Compound, Symmetry, Case, Method, Remark, E_form [eV per atom], expt.
NbMoCo, Cm, Cm order, LDA, doubtful: it includes the strain energy of another functional's geometry, 0.1, -
Ti4CoCu3, "Pmm2, orthorhombic", -, PET-OMat-S (machine-learned potential), -, -0.1, -
YGaBr6, "Fm-3m, cubic", -, HSE06, -, -1.3, -
Ba3EuTi4O10, "I4/mmm, tetragonal", -, PBEsol, -, -3.0, -
SnGe3S4, "Pmmm, orthorhombic", -, PBEsol, -, -0.3, -
LiNbO3 (lithium niobate), "R3m, rhombohedral", -, HSE06, -, -2.6, LiNbO3 (R3c): formation enthalpy -1338 kJ/mol
Hf2ZrCrN4, Pmmm, -, r²SCAN+rVV10, doubtful: it includes the strain energy of another functional's geometry, -1.8, -
La2Pt3Hg3, "Amm2, orthorhombic", -, LDA, -, -0.7, -
TlCuSe, P63/mmc, -, PET-MAD-S 1.6 (machine-learned potential), -, -0.3, "TlCuSe (P4/nmm): formation enthalpy -81.37 kJ/mol, or -0.2811 eV/atom (298 K, EMF of cells with a Cu+ solid electrolyte)"
Pb3SnSe2Te2, "P4/mmm, tetragonal", -, BLYP, -, -0.5, -
Ba2HfMoO6, Fm-3m, -, r2SCAN, "doubtful: a missing or small moment may come from starting with too little spin, or none", -3.2, -
Fe12Si5, "R32, rhombohedral", -, PET-OMat-S (machine-learned potential), -, -0.3, -
BaCdPF, P4/nmm, -, PBEsol+D3(BJ), doubtful: it includes the strain energy of another functional's geometry, -2.0, -
Ti5ZnTl2, "I4/mmm, tetragonal", -, LDA, doubtful: it includes the strain energy of another functional's geometry, 0.0, -
Cd4HfSiO8, "P2/m, monoclinic", -, PBEsol, -, -1.9, -
La2PtPd, "Pmc21, orthorhombic", -, OFR2, doubtful: it includes the strain energy of another functional's geometry, -1.0, -
W2Sn2S5Se3, "P3m1, trigonal", -, rev-vdW-DF2, -, -0.4, -
Au2Ag6Sb, "Immm, orthorhombic", -, BEEF-vdW, -, 0.0, -
ZnWO4 (zinc tungstate), "I41/a, tetragonal", -, PBEsol, -, -1.8, "ZnWO4 (monoclinic, P2/c): formation enthalpy -1273.8 kJ/mol (298 K)"
Cd3Mg2STe4, "Cm, monoclinic", -, PBEsol+D3(BJ), doubtful: it includes the strain energy of another functional's geometry, -0.5, -
MnRhPdGa, "F-43m, cubic", -, HSE06, doubtful: it includes the strain energy of another functional's geometry, -0.8, -
SbInPAs, R3m, -, HSE06, doubtful: it includes the strain energy of another functional's geometry, 0.1, -
Sr4MgS5, "I4/mmm, tetragonal", -, TPSS, doubtful: it includes the strain energy of another functional's geometry, -2.0, -
CuZr, "R-3m, rhombohedral", -, PET-MAD-S 1.6 (machine-learned potential), doubtful: it relaxed to a cell whose proportions differ from the given one's by over 8%, 0.2, -